In5GaAlSb7 in R3m; PET-MAD-S 1.6 (machine-learned potential); elastic modulus C44: 38.92 GPa; ν (Hill average): 0.298; longitudinal sound velocity vl (polycrystalline): 3.577 km/s; isotropic aggregate VS: 1.920 km/s; Debye characteristic temperature from elastic data: 213.5 K
CePt in Cmcm, +3.6% uniaxial strain along [100]; PBEsol; unit-cell edge length a: 3.925 Å; length of lattice vector b: 10.89 Å; c: 4.237 Å; calculated density: 12.30 g/cm³; mean NN distance: 2.922 Å; minimum distance from Pt to its nearest neighbors: 2.922 Å [expt.: CePt (Cmcm): a = 3.884, b = 10.845, c = 4.516 Å (diffraction, on the paper's own axes)]